Simulation summary

Calculations on A15 V3Ge [Pm-3n] with r²SCAN yield a lattice constant a of 4.746 Å. Experimentally, it has a = 4.769 Å (beta-W type (A15), X-ray diffraction).

With PBE0, we obtain for In(OH)3 (indium(III) hydroxide) [#148] a volume of 9.1 Å³ per atom.

With r2SCAN+rVV10, we obtain for BaB6 (barium hexaboride) [#221] a volume of 11.1 Å³ per atom. In experiments on it, the volume is 11.11 Å³/atom (diffraction).

Calculations on ZnMn2O4 (zinc manganite) [#141] with rVV10 yield a spin moment of Mn of 3.08 μB.

With vdW-DF2, we obtain for NbCuK2S4 [#70] a lattice constant a of 5.707 Å, a lattice constant b of 13.399 Å and a lattice constant c of 23.387 Å. Experiment gives NbCuK2S4 (Fddd) a = 5.585, b = 13.132, c = 23.126 Å (diffraction, on the paper's own axes).

Calculations on Ir2EuSi2 [#139] with AM05 yield a spin moment of Eu of 6.56 μB.

Calculations on Ni3Ce7 [#186] with HSE06 yield a net moment of 0.88 μB per atom.

Calculations on LiGdF4 (gadolinium lithium fluoride) [#88] with r2SCAN+rVV10 yield a bulk modulus of 87 GPa. As measured, it has a bulk modulus of 76 GPa (Birch-Murnaghan fit).

With MS2, we obtain for Al3Pd2Sm [#191] a lattice constant a of 5.381 Å and a lattice constant c of 4.206 Å. As measured, Al3Pd2Sm (P6/mmm) has a = 5.413, c = 4.2 Å (diffraction).

Calculations on Al4W [#8] with vdW-DF-cx yield a net moment of 0.00 μB per atom.

Calculations on BaMn2As2 (barium manganese arsenide) [#139] with PBE0 yield an energy of formation of -1.01 eV per atom.

Calculations on pyrochlore lanthanum hafnium oxide with r2SCAN+rVV10, corrected for spin-orbit coupling yield an energy of formation of -3.90 eV per atom.

With HSE06, we obtain for perovskite KZnF3 [Pm-3m] (remark: of the electrons alone, at long wavelengths) a refractive index of 1.48 and a birefringence of 0.000. Experimentally, it has a refractive index of 1.53 (at 589 nm).

With r2SCAN0, we obtain for β-MnS [F-43m] a TO phonon at Γ of 283 cm⁻¹.

Calculations on MgB4 (magnesium tetraboride) [#62] with r2SCANh yield a calculated band gap of 0.79 eV.

Calculations on A15 Ti3Ir [Pm-3n] with r2SCANh yield a lattice constant a of 4.996 Å. Measurements on it find a = 5.002 Å (diffraction).

With r2SCAN+D4, we obtain for CdCl2-type nickel(II) chloride a spin moment of Ni of 1.59 μB. As measured, it has an ordered moment of 2.11 μB (for Ni).

Calculations on cubic cesium lead trichloride with BLYP yield a bulk modulus of 19 GPa. Experimentally, it has a bulk modulus of 20.5 GPa (cubic perovskite, single crystal, 323 K, adiabatic, Hill average from single-crystal elastic constants, ultrasonic pulse).

Calculations on zinc-blende ZnSe [F-43m] with LDA yield a calculated band gap of 1.25 eV. When ZnSe (F-43m) is measured, the band gap is 2.8 eV (cubic).

With PBE+D3, we obtain for c-silicon a volume of 19.9 Å³ per atom. As measured, it has a volume of 20.02 Å³/atom (300 K, diffraction).

Calculations on scheelite-type PWO with revPBE yield an isotropic shear modulus of 19.0 GPa, an isotropic Young's modulus of 51.4 GPa, an isotropic Poisson's ratio of 0.350, an elastic constant C11 of 86.8 GPa, an elastic constant C12 of 50.5 GPa and an elastic constant C13 of 42.3 GPa.

With SCAN, we obtain for FeSi-type GaPd a lattice constant a of 4.882 Å. As measured, it has a = 4.897 Å (295 K, diffraction).

Calculations on LiIn [Fd-3m] with HSE06+D3 yield a volume of 18.3 Å³ per atom. Experiment gives it a volume of 19.53 Å³/atom (diffraction).

Calculations on rock-salt strontia [#225] with HSE06 yield a bulk modulus of 93 GPa. In the lab, SrO (Fm-3m) shows a bulk modulus of 91 GPa (NaCl type, mean cation polyhedral modulus, equals crystal's by symmetry).

With HSE06+D3, we obtain for AlTa4C3 [#194] an elastic constant C33 of 430 GPa, an elastic constant C44 of 217 GPa and an elastic constant C66 of 166 GPa.

With revPBE, we obtain for indium(III) antimonide-I an energy of formation of -0.15 eV per atom. Experiment gives it a formation enthalpy of -30.5 kJ/mol (zincblende, 300 K).

Calculations on FeB-type YPt [Pnma] with r2SCAN+rVV10 yield an energy of formation of -1.32 eV per atom. In the lab, it shows a formation enthalpy of -208 kJ/mol (powder, direct synthesis calorimetry at 1473 K).

Calculations on K3YF6 [P21/c] with HSE06+D3 yield a calculated band gap of 8.84 eV.

Calculations on laurite (ruthenium disulphide) with HSE06 yield a calculated band gap of 1.95 eV. When it is measured, the band gap is 1.4 eV (laurite, approximate value).

Calculations on Al2Mg3Si3O12 [#230] with HSEsol yield an elastic constant C33 of 310 GPa, an elastic constant C44 of 94.3 GPa and an elastic constant C66 of 94.3 GPa. In experiments on it, the C44 is 90 GPa (pyrope, garnet, single crystal, 298 K).

Calculations on hcp Co [P63/mmc] with vdW-DF3-opt2 yield an isotropic shear modulus of 114 GPa, an isotropic Young's modulus of 294 GPa, an isotropic Poisson's ratio of 0.289, an elastic constant C11 of 392 GPa, an elastic constant C12 of 182 GPa and an elastic constant C13 of 126 GPa. Measurements on it find a shear modulus of 76.4 GPa (hcp), a Young's modulus of 207 GPa (hcp, average), a Poisson's ratio of 0.31 (polycrystal, 295 K), a C11 of 307.1 GPa (hcp, single crystal, 298 K, adiabatic), a C12 of 165 GPa (single crystal, 298 K) and a C13 of 103 GPa (hcp).

Calculations on AlB2-type ScB2 [P6/mmm] with revPBE+D3 yield a bulk modulus of 204 GPa. As measured, ScB2 (P6/mmm) has a bulk modulus of 196 GPa (powder, high-pressure X-ray diffraction).